Calculations on Pt substituting for Au (11-fold site) in ZrAu3Al2 (P63/mmc) (1 in 18) with r2SCAN yield a lattice constant a of 4.408 Å, a lattice constant c of 12.46 Å, a mean distance from the doped site to its 11 nearest neighbours of 2.821 Å and a change in volume per atom of -0.332 %.

Calculations on Ga13Pb2Al10N25 (P1) (close pair) with HSE06 yield a lattice constant a of 7.760 Å, a lattice constant b of 9.570 Å, a lattice constant c of 9.590 Å and a shortest distance between the two Pb atoms of 3.062 Å.

With HSE06, we obtain for chlorine at the oxygen position (next to 3 V) in CaV2O5 (P2_1/m, no. 11) (site fraction 1/20) a lattice constant a of 5.148 Å, a lattice constant b of 3.559 Å, a lattice constant c of 11.68 Å, a mean distance from the doped site to its 3 nearest neighbours of 2.421 Å and a change in volume per atom of 5.825 %.

With r2SCAN, we obtain for mercury at the aluminum position (next to 3 Al and 8 Cu) in η2-AlCu (doped with 20% mercury) a lattice constant a of 12.29 Å, a lattice constant b of 4.149 Å, a lattice constant c of 6.918 Å, a mean distance from the doped site to its 11 nearest neighbours of 2.776 Å and a change in volume per atom of 5.071 %.

Calculations on AgCl (R3m, no. 160) with PBEsol yield a lattice constant a of 4.178 Å and a lattice constant c of 40.48 Å.

As measured, HfSe3 (P21/m) has a = 5.379 Å (295 K, powder X-ray diffraction, on the paper's own axes). Calculations on HfSe3 (P2_1/m, no. 11) with rVV10 yield a lattice constant a of 5.475 Å, a lattice constant b of 3.774 Å and a lattice constant c of 9.529 Å.

Calculations on niobium at the chromium position in V7Cr (I4/mmm, no. 139) (site fraction 1/4) with r2SCAN yield a lattice constant a of 4.217 Å, a lattice constant c of 11.89 Å, a mean distance from the doped site to its 8 nearest neighbours of 2.644 Å and a change in volume per atom of 1.731 %.

With r2SCAN+rVV10, we obtain for bismuth at the tin position (site 2 of 2) in Sn3Te4 (R-3m, no. 166) (site fraction 1/12) a lattice constant a of 4.340 Å, a lattice constant c of 41.42 Å, a mean distance from the doped site to its 6 nearest neighbours of 3.141 Å and a change in volume per atom of 1.068 %.